Pb incorporated on the Sn sublattice (Pb(Sn)) (site 3 of 3) in Sn₅BiSe₆ (C2/m, No. 12) (1 in every 20 substituted) was studied in r2SCAN, where its mean distance between the dopant and its 6 nearest neighbours equals 3.081 Å.
A (100)-cut slab of RhAs (with a thickness of about 11 Å) was studied in PBEsol, where its density of states within about 0.2 eV of the Fermi energy equals 0.637 states/eV per atom.
A (112̄0)-oriented surface of GaAl₂As₃ (P3m1, No. 156) (6.0 Å thick) was studied in r2SCAN, where its valence band maximum below the vacuum level equals 5.53 eV.
Within PBEsol, Fe₂CuAl₃ (P4/mmm, No. 123) is found to have a lowest optical phonon frequency at Γ (imaginary shown as negative) of 151.0 1/cm.
A (101)-oriented surface of ThAsS (P4/nmm, No. 129) (10.7 Å thick) was studied in r2SCAN, where its surface formation energy equals 0.88 J/m^2.
Within r2SCAN, a neutral Te-on-Se antisite (site 1 of 2) in PtSeTe (P-3m1) (36-atom cell) is found to have a density of states within about 0.4 eV of the Fermi energy of 0.334 states/eV per atom.
Hf incorporated on the Ti sublattice (Hf(Ti)) in TiV₃ (Fm3̄m, No. 225) (1 in every 8 substituted) was studied in r2SCAN, where its unit-cell edge length a equals 6.110 Å, its mean distance between the dopant and its 8 nearest neighbours equals 2.713 Å and its volumetric strain based on volume per atom equals 1.020 %.
SnGeSe₃ (P3̄1m, No. 162) was studied in r2SCAN+rVV10, where its computed band gap equals 0.00 eV.
Within r2SCAN-L, W substituting for Ti (site 1 of 3) in NbTi5C6 (P-3m1) (1 in 20) (remark: doubtful: it includes the strain energy of another functional's geometry) is found to have a substitutional energy of 1.33 eV.
Within PBEsol, BaAuBiSe₃ (P2₁/m, No. 11) (remark: without LO-TO splitting) is found to have a highest-frequency Γ mode without LO–TO splitting of 159 1/cm.
AlAsO₄ (Cmmm, No. 65) was studied in r2SCAN, where its V/N equals 8.9 Å3/atom. As measured, AlAsO4 (P3121) has a volume of 13.68 Å³/atom (diffraction).
Within HISS+SOC, a (001)-oriented surface of In₂HfCl₂Br₄ (C2/m, No. 12) (11.9 Å thick) is found to have a computed minimum direct band gap of 4.248 eV.
Within WC, C incorporated on the Si sublattice (C(Si)) in thortveitite (Sc₂Si₂O₇) (C2/m, No. 12) (1 in every 6 substituted) (remark: doubtful: it includes the strain energy of another functional's geometry) is found to have a substitutional energy of 6.08 eV.
A (110)-oriented surface of Fe₃Co₃Ni (I4mm, No. 107) (3.5 Å thick) was studied in r2SCAN, where its magnetization M equals 2.24 μ_B/atom.
Within r2SCAN, UFe4Sn2 (P42/mnm) (remark: doubtful) is found to have a magnetization M of 0.98 μ_B/atom.
In incorporated on the Cr sublattice (In(Cr)) in Ba₂ZrCrO₆ (Fm3̄m, No. 225) (1 in every 4 substituted) was studied in r2SCAN, where its density of states within about 0.4 eV of the Fermi energy equals 0.180 states/eV per atom, its spin polarization around the Fermi energy equals 95.10 %, its total magnetization of the cell equals 5 μ_B and its largest on-site spin moment equals 1.595 μ_B.
MgPd4Ag4 (I4/mmm) was studied in PBEsol, where its formation energy equals -0.19 eV per atom.
Within PET-MAD-S 1.6 (machine-learned potential), HfNb2Mo (P4/mmm) is found to have a lowest optical phonon frequency at Γ (imaginary shown as negative) of 103.1 1/cm.
Within OFR2, Zn₇Al (C2/m, No. 12) is found to have a density of states within about 0.4 eV of the Fermi energy of 0.327 states/eV per atom.
V2CGe (R3m) was studied in vdW-DF2 (remark: doubtful: it includes the strain energy of another functional's geometry), where its formation energy equals -0.28 eV per atom.
Pt incorporated on the Ni sublattice (Pt(Ni)) in NiHgF₆ (R3̄, No. 148) (1 in every 4 substituted) was studied in r2SCAN, where its unit-cell edge length a equals 5.019 Å, its c lattice constant equals 14.24 Å, its mean distance between the dopant and its 6 nearest neighbours equals 1.944 Å and its volumetric strain based on volume per atom equals 3.286 %.
Within PBEsol, a (101)-cut slab of La₃Ta₂N₆ (thickness ≈ 12 Å, Cr substituted for the outermost Ta) is found to have a work function Φ of 3.26 eV.
Within PBEsol, a (101̄0)-oriented surface of Sr₂MgS₃ (P3̄m1, No. 164) (10.5 Å thick) is found to have a computed band gap of 1.41 eV.
A (111)-oriented surface of AuCu3-type YPd₃ (11.7 Å thick) was studied in HSE06, where its computed band gap equals 0.00 eV. When bulk YPd3 (Pm-3m) is measured, the band gap is 0 eV (a metal, no gap).
Within PBEsol, Bi incorporated on the Ti sublattice (Bi(Ti)) (site 2 of 2) in TiAl₃ (I4/mmm, No. 139) (dopant: Bi, 12.5%) is found to have a density of states within about 0.4 eV of the Fermi energy of 0.393 states/eV per atom.
A (010)-oriented surface of RhAsS (Pca2₁, No. 29) (11.5 Å thick) was studied in HSE06, where its computed band gap equals 0.82 eV. In the lab, bulk RhAsS (phase not stated) shows a band gap of 1.2 eV.
Within r2SCAN+SOC, Zn incorporated on the In sublattice (Zn(In)) (next to 5 Ca, 3 In, 3 Pt and 1 Sn) in Ca₂Pt₂In₃Sn (Cm, No. 8) (dopant: Zn, 16.7%) is found to have a density of states within about 0.4 eV of the Fermi energy of 0.367 states/eV per atom.
Within HSE06, AlB2-type MgB2 (P6/mmm) is found to have a density of states within about 0.4 eV of the Fermi energy of 0.174 states/eV per atom.
Within r2SCAN+SOC, a (112̄0)-oriented surface of HgBiAs (P3m1, No. 156) (6.1 Å thick) is found to have a valence band maximum below the vacuum level of 4.55 eV.
Within optB88-vdW, Nb substituting for Sc in Sc2Ir6B (Fm-3m) (1 in 8) is found to have a density of states within about 0.4 eV of the Fermi energy of 0.424 states/eV per atom.
Within SCAN+rVV10, Ta₅S₈ (C2/m, No. 12) (remark: doubtful: it includes the strain energy of another functional's geometry) is found to have a formation energy of -1.13 eV per atom.
A neutral O interstitial in CsCl-type CaPd (Pm-3m) (32-atom cell, Ca-rich) was studied in PBEsol, where its defect formation enthalpy ΔH_f equals -3.66 eV.